Simulation summary

At the DFT (r2SCAN) level, LiAlC4N4 (P-43m) shows a cell volume per atom of 20.8 Å³/atom. According to rVV10, triclinic C18H12N4 (P-1) (+3% isotropic strain within the (001) plane) has a cell volume per atom of 10.8 Å³/atom. In the lab, unstrained C18H12N4 (P-1) shows a volume of 11.19 Å³/atom (295 K, diffraction). According to r²SCAN+D3(BJ), monoclinic TiHf2S5Se (Cm) has a cell volume per atom of 21.7 Å³/atom. At the PET-OMat-S (machine-learned potential) level, orthorhombic CoAlSi (Pnma) shows a cell volume per atom of 13.6 Å³/atom. According to MACE-MPA-0 (machine-learned potential), orthorhombic plutonium (Fddd) has a cell volume per atom of 17.7 Å³/atom. Experimentally, Pu (P21/m) has a volume of 20.04 Å³/atom (diffraction). According to MACE-MPA-0+D3(BJ) (machine-learned potential), trigonal In7GaSb5As3 (P3m1) (at 4 GPa) has a cell volume per atom of 29.6 Å³/atom. At the r²SCAN+D3(BJ) level, orthorhombic TaMo3S8 (Imm2) (at 3 GPa) shows a cell volume per atom of 17.1 Å³/atom. At the DFT-PBEsol level, hexagonal LuAgO2 (P63/mmc) shows a cell volume per atom of 15.4 Å³/atom. According to DFT (r2SCAN), trigonal TiSn2O6 (P312) has a cell volume per atom of 11.4 Å³/atom. According to DFT (r2SCAN), Na2ZrSeO6 (R-3) (+2% biaxial strain in the (0001) plane) has a cell volume per atom of 11.3 Å³/atom. According to DFT-PBEsol, tetragonal Hg4SSe2Te (I-42m) has a cell volume per atom of 29.4 Å³/atom. According to HSE06+D3(BJ), triclinic C12H12I4CuN2 (P-1) has a cell volume per atom of 13.3 Å³/atom.